Computed values

HSE06 run on GaFrO2 (I-42d, No. 122) finished: calculated min. direct gap = 4.505 eV, harmonic mean of the directional hole effective masses = 2.475 m₀, isotropic shear modulus μ (Hill approximation) = 31.15 GPa, polycrystalline Young's modulus (Hill) = 81.72 GPa, C11 = 139.5 GPa, C12 = 28.42 GPa
evGW@r2SCAN run on Zn2BeTe3 (P3m1, No. 156) finished: calculated min. direct gap = 3.246 eV
HSE06 run on Bi2Au3KRb2 (R-3m, No. 166), at 3 GPa finished: calculated min. direct gap = 1.444 eV
HSE06 run on AlVO4 (F-43m) finished: calculated min. direct gap = 5.303 eV
WC run on cubic dicalcium silicide, +4.5% uniaxial strain along [001] finished: calculated min. direct gap = 0.647 eV; vs experiment: unstrained Ca2Si (Pnma): band gap = 0.9 eV (298 K, from conductivity slope or optical absorption edge, not stated which)
DD-RSH-CAM run on ZrBi2BaO6 (R-3, No. 148) finished: calculated min. direct gap = 5.027 eV
HSE06 run on ordered In0.5Ga0.5Se (Pmn2_1, No. 31), on the lattice of InGaS2 finished: calculated min. direct gap = 2.010 eV
B3LYP run on ordered Sr2Si0.5Ge0.5O4 (F222, No. 22), +1.5% shear strain between [100] and [001] finished: calculated min. direct gap = 5.679 eV, strain-induced change in total energy = 0.385 meV/atom, τ_shear = 0.513 GPa
r2SCAN run on Al5AsSb4 (Imm2) finished: calculated min. direct gap = 1.273 eV
M06-SX run on CrMgBa2O6 (Fm-3m, No. 225) finished: calculated min. direct gap = 1.954 eV
HSE06 run on hexagonal Li3Sb (P63/mmc) finished: calculated min. direct gap = 2.473 eV; vs experiment: Li3Sb (Fm-3m): smallest direct gap = 3.1 eV (film, optical)
DD-RSH-CAM run on wurtzite zinc selenide (P6_3mc, No. 186), -1% biaxial strain in the (11-20) plane finished: calculated min. direct gap = 2.944 eV; vs experiment: unstrained ZnSe (wurtzite, P63mc): band gap = 2.8 eV (300 K, direct)
rev-vdW-DF2 run on copper(I) cyanide (P6mm, No. 183) finished: calculated min. direct gap = 1.630 eV
TASK run on Ruddlesden-Popper strontium orthotitanate (I4/mmm, No. 139), +3.6% shear strain between [110] and [001] finished: calculated min. direct gap = 2.942 eV
TPSS run on Bi5SbWO12 (P1, No. 1), +4.5% biaxial strain in the (010) plane finished: calculated min. direct gap = 2.537 eV
HISS run on HfRb2Br4I2 (C2/m, No. 12), +2.4% uniaxial strain along [010] finished: calculated min. direct gap = 4.282 eV
HSE06 run on Sr2BaTe3 (P-3m1, No. 164) finished: calculated min. direct gap = 3.044 eV
HSE06 run on InSb3Se4Te2 (R3m, No. 160), on the lattice of BiSb3Se4Te2 finished: calculated min. direct gap = 0.937 eV
PBE0+SOC run on GaSc3YN5 (R3m, No. 160) finished: calculated min. direct gap = 2.995 eV
LDA run on At2Cl (C2, No. 5) finished: calculated min. direct gap = 0.825 eV
PBEsol run on SrHfO3 (R-3), on the lattice of CaHfO3 finished: calculated min. direct gap = 4.793 eV; vs experiment: SrHfO3 (Pnma): band gap = 6.1 eV (film, spectroscopic ellipsometry)
r2SCAN run on PbSn2SiO8 (Imm2, No. 44) finished: calculated min. direct gap = 1.220 eV
HSE06 run on ordered In0.2Ga0.6Al0.2As0.4Sb0.6 (Cm, No. 8), at 3 GPa finished: calculated min. direct gap = 1.135 eV
LDA run on Ge6SSeTe4 (P3m1, No. 156) finished: calculated min. direct gap = 0.650 eV
MN15-L run on NaBC (P-6m2, No. 187) finished: calculated min. direct gap = 0.660 eV
DD-r2SCANH run on PbBaF2Br2 (P4mm, No. 99) finished: calculated min. direct gap = 5.293 eV
WC run on Ga4NAs2Sb (I-42m, No. 121), at 1.5 GPa finished: calculated min. direct gap = 0.312 eV
HSE06 run on ordered In0.125Ga0.5Al0.375As (R3m, No. 160) finished: calculated min. direct gap = 1.195 eV, harmonic mean of the directional hole effective masses = 0.252 m₀
HSEsol run on SnHgCu2Te4 (I-42m, No. 121), +1.5% shear strain between [110] and [001] finished: calculated min. direct gap = 0.274 eV
DD-PBE0 run on ordered Sn0.75Ge0.25O2 (P-4m2, No. 115), +1% biaxial strain in the (110) plane finished: calculated min. direct gap = 4.093 eV
HSE06 run on Tl2CuAgS4 (I-42m, No. 121) finished: calculated min. direct gap = 0.221 eV
evGW0@r2SCAN run on MgBi4O8 (P-1) finished: calculated min. direct gap = 2.379 eV